HSE06 hybrid DFT gives tetragonal Pd2SrP4 [I4/mmm] a min. optical phonon freq. at Γ (imag. as negative) of 67.92 cm-1.

DFT-LDA gives rhombohedral gallium(II) sulfide [R3m] a calculated minimum vertical band gap of 1.520 eV. Experimentally, GaS (P63/mmc) has a smallest direct gap of 2.83 eV (single crystal, 298 K, E0 reflection peak at zone centre, possibly excitonic, same for both polarizations).

r2SCAN meta-GGA predicts that monoclinic Mo6W4TiZr [C2/m] has a D(E) averaged from about 0.4 eV below to about 0.4 eV above E_F of 0.607 states/eV per atom.

HSE06 hybrid DFT gives monoclinic ordered Cs0.2K0.8H [C2/m] (under biaxial strain of -1% in the (001) plane) a calculated minimum vertical band gap of 3.986 eV.

r2SCAN50 gives trigonal Sn3ZrS7Se [P3m1] a calculated minimum vertical band gap of 4.423 eV.

optB88-vdW+SOC gives cubic AlMoTi2 [Fm-3m] a D(E) averaged from about 0.2 eV below to about 0.2 eV above E_F of 0.715 states/eV per atom.

PET-OMat-S (machine-learned potential) predicts that cubic AlCuRh2 [Fm-3m] has a min. optical phonon freq. at Γ (imag. as negative) of 168.4 cm-1.

r2SCAN+SOC gives rhombohedral Pb5SnPt6 [R32] a heat of formation of -0.28 eV/atom.

r2SCAN meta-GGA gives trigonal LuLiSeTe [P3m1] a heat of formation of -1.67 eV/atom.

SCAN+rVV10 gives 1T-platinum disulfide [P-3m1] (at p = 4.5 GPa) a cell volume per atom of 16.8 Å³ per atom. Experiment gives PtS2 (P-3m1) at ambient pressure a volume of 18.26 Å³/atom (diffraction).

r2SCAN meta-GGA predicts that monoclinic Bi2SrBaO2Se3 [Cm] has a cell volume per atom of 25.9 Å³ per atom.

PET-OMat-S (machine-learned potential) gives monoclinic W4Nb2Ta2BC3 [Cm] a VRH shear modulus G of 116.7 GPa, a Young's modulus E in the Hill approximation of 303.6 GPa, an ω_max(Γ) of the simulation cell of 731.3 cm-1, an alloy formation enthalpy from the Pm parent compounds TaNbW2C2 and TaNbW2B2 of -21.70 meV per atom, a ν_H of 0.301 and a v_L (polycrystal) of 5.472 km/s.

PBEsol on HSE06 bands+SOC predicts that cubic GaAuHf [F-43m] (under biaxial strain of +1% in the (001) plane) has an electron mobility averaged over all directions at 300 K of 309.5 cm² V⁻¹ s⁻¹, a 300 K electron mobility averaged within the strain plane of 357.5 cm² V⁻¹ s⁻¹, an out-of-plane component of the electron mobility μ_n under in-plane strain (300 K) of 213.5 cm² V⁻¹ s⁻¹, a directionally averaged hole mobility at 300 K of 91.53 cm² V⁻¹ s⁻¹, a μ_p (∥ strained plane, avg., 300 K) of 86.92 cm² V⁻¹ s⁻¹ and a p-type carrier mobility at 300 K, perpendicular to the plane of applied strain of 100.8 cm² V⁻¹ s⁻¹.

mBJ gives orthorhombic ZnSr2O3 [Immm] a calculated VBM–CBM gap of 2.46 eV.

DFT-LDA predicts that orthorhombic cobalt phosphosulfide [Pmn21] (-2% strain applied along the [100] axis) has a cell volume per atom of 12.7 Å³ per atom.

PBEsol+DMFT predicts that tetragonal TiZnAg2Te4 [I-4] has a calculated VBM–CBM gap of 0.55 eV.

DFT (PBEsol) predicts that tetragonal ScMgSi2 [P4/mmm] (with the lattice vectors of MgScGe2) has a ρλ product along [001] of 11.40 10⁻¹⁶ Ω m².

WC gives rhombohedral TaNaN2 [R-3m] a calculated minimum vertical band gap of 1.863 eV.

HSE06 hybrid DFT predicts that GeSe2 [Pbcn] has a heat of formation of 0.00 eV/atom. When GeSe2 (phase not stated) is measured, the formation enthalpy is -93.2 kJ/mol (298.15 K).

r2SCAN meta-GGA gives tetragonal platinum monoboride [I41/amd] (with the lattice vectors of NiB) a D(E) averaged from about 0.2 eV below to about 0.2 eV above E_F of 0.261 states/eV per atom.

r2SCAN meta-GGA gives BC8 silicon (at p = 4 GPa) a bulk elastic modulus of 110 GPa. Experimentally, Si (Si-III (bc8), Ia-3) has a bulk modulus of 117 GPa (pressure derivative fixed at 5, compression).

r2SCAN meta-GGA gives tetragonal ZnIn2Ba3 [P4/mmm] (with the lattice vectors of Ba3Mg2Zn) a calculated VBM–CBM gap of 0.00 eV.

HSE06+D3(BJ) gives monoclinic RhBiI6 [C2] a calculated minimum vertical band gap of 2.005 eV.

r2SCAN+D3(BJ)-ATM gives tetragonal zinc sulfide [I4/m] (remark: doubtful: it includes the strain energy of another functional's geometry) a heat of formation of -0.87 eV/atom. When ZnS (phase not stated) is measured, the formation enthalpy is -206 kJ/mol (298 K).

optB88-vdW gives trigonal MoTa2Se4Te2 [P3m1] a D(E) averaged from about 0.2 eV below to about 0.2 eV above E_F of 0.752 states/eV per atom.

r2SCAN meta-GGA gives KBrCl2 [R-3m] (+1.5% shear strain between [1-100] and [0001]) an energy relative to the unstrained structure of -0.010 meV per atom and a shear component of the stress tensor of -0.006 GPa.

rSCAN predicts that orthorhombic Al4P2AsSb [Pmm2] (remark: doubtful: it includes the strain energy of another functional's geometry) has a heat of formation of -0.57 eV/atom.

GW (G0W0@r2SCAN) gives orthorhombic HfCu2BaS4 [I222] a calculated minimum vertical band gap of 2.493 eV.

r2SCAN meta-GGA predicts that wurtzite cadmium sulfide [P63mc] (remark: without LO-TO splitting) has an ω_max(Γ) of 297 cm-1. As measured, CdS (F-43m) has a highest zone-centre phonon of 246 cm⁻¹ (film, 4.1 nm, 100 K, in situ resonant Raman).

r2SCAN+D3(BJ) gives Sr2ScSbO6 [I4/m] a calculated minimum vertical band gap of 4.572 eV.

PET-MAD-S 1.6 (machine-learned potential) predicts that tetragonal Al2LiLu3 [P4/mmm] has a heat of formation of -0.27 eV/atom.

HSE06 hybrid DFT predicts that monoclinic ZrSnNa2SeS3 [Pm] has a m_e* of 0.60 m₀.